CuMn2O4 (Fd-3m): theory against experiment

### Density
| source | value | notes |
|---|---|---|
| expt. | 5270 kg/m³, or 5.27 g/cm³ | - |
| expt. | 5.01 g/cm³ | - |
| PBE | 5.62 g/cm³ | calculated |

### Volume
| source | value | notes |
|---|---|---|
| expt. | 10.25 Å³/atom | diffraction |
| PBE | 10.02 Å³/atom | calculated |